First-principles data

RPBE gives HfZrGe2O8 (space group Cm) an average electron effective mass of 0.59 mₑ.
PBEsol predicts that IrMoO5 (space group Amm2) (-1.6% biaxial strain in the (001) plane) has a DOS within ~0.2 eV of EF of 0.259 states/eV per atom, a total energy per atom referenced to zero strain of 13.20 meV per atom and a mean in-plane stress (negative in compression) of -10.09 GPa.
PBEsol gives YSc2InN4 (space group R-3m) (+1% biaxial strain in the (10-10) plane) a strain component in the direction normal to (10-10) of -0.563 %.
PBE gives Mn2Co4SnSb (space group R-3m) (on the lattice of Mn2Co4GeSb) a magnetization M of 1.36 μB/atom. As measured, unstrained Co2MnSn0.5Sb0.5 (alloy, Fm-3m) has a saturation moment per atom of 1.315 μB (5 K, SQUID).
optB88-vdW gives RuIrGeSi (space group P4mm) (+1% biaxial strain in the (001) plane) a calculated Eg of 0.00 eV.
SevenNet-0 (machine-learned potential) gives PtCuAl2 (space group P3m1) an atomic volume of 15.1 A^3/atom.
r2SCAN+rVV10 gives NaCl-type lutetium monosulfide a DOS within ~0.2 eV of EF of 0.390 states/eV per atom and a mean magnitude of the group velocity on the Fermi surface of 9.868 10⁵ m/s.
PBE predicts that zinc blende aluminium antimonide (remark: doubtful) has a static k value of 13.3. As measured, AlSb (F-43m) has a static permittivity of 12.04.
rev-vdW-DF2 predicts that Lu4Ti3O12 (space group R-3) has an atomic volume of 11.1 A^3/atom.
GFN1-xTB (tight binding) gives Co3NiSi8 (space group Pm-3m) (+0.8% uniaxial strain along [001]) an atomic volume of 13.9 A^3/atom.
PBE0 predicts that CdZnSeTe (space group Pmm2) has a calculated Eg of 1.99 eV.
HSE06 predicts that cubic barium metatitanate (space group Pm-3m) has a calculated Eg of 3.07 eV. In the lab, BaTiO3 (Pm-3m) shows a band gap of 3.41 eV (thermal gap from high-temperature equilibrium conductivity (above 600 C), conductivity minimum vs PO2).
PBEsol predicts that Au3InBi4 (space group P-3m1) (on the lattice of Au3InSn4) has a DOS within ~0.4 eV of EF of 0.400 states/eV per atom.
PBE predicts that L10 NiZn (+1% biaxial strain in the (001) plane) (remark: without LO-TO splitting) has a highest optical phonon frequency at Γ of 246 cm-1.
PBEsol gives Al3BAs4 (space group R3m) a calculated lowest direct band-gap energy E_dir of 0.565 eV.
HSE06@PBE gives cesium calcium tribromide (space group P63/mmc) a calculated Eg of 5.64 eV.
PBE predicts that FePtSb (space group P-62m) (remark: doubtful) has a DOS within ~0.2 eV of EF of 1.206 states/eV per atom.
LDA gives spinel zinc gallium oxide an E_form of -2.06 eV/atom.
rev-vdW-DF2 gives Sn2Pt2SSe7 (space group P3m1) an a of 3.794 angstrom, a cell length c of 22.04 angstrom, a density ρ of 7.330 g/cm3 and a ⟨dNN⟩ of 2.621 angstrom.
r2SCAN predicts that TiSiC2 (space group P63mc) has an E_form of -0.26 eV/atom.
PBE predicts that TaNbVN3 (space group P3m1) (+2.4% biaxial strain in the (0001) plane) has a strain component in the direction normal to (0001) of -0.739 %.
PBEsol gives Sr2ZrTiO6 (space group Pmm2) (remark: doubtful) an average electron effective mass of 0.84 mₑ.
PBE predicts that RbO3Cl (space group R3m) (+1.6% uniaxial strain along [1-100]) has a density ρ of 2.872 g/cm3, a ⟨dNN⟩ of 1.821 angstrom, a shortest Rb–X distance (X in the first shell) of 3.064 angstrom, a d_max from Rb to its first coordination shell of 3.201 angstrom and an average lateral strain of -0.902 %. In experiments on unstrained RbO3Cl (R3m), the density is 3.19 g/cm³ (given as specific gravity).
PBE predicts that WMoO6 (space group P21) (+2% biaxial strain in the (001) plane) has a total energy per atom referenced to zero strain of 3.719 meV per atom and a mean in-plane stress (negative in compression) of 2.120 GPa.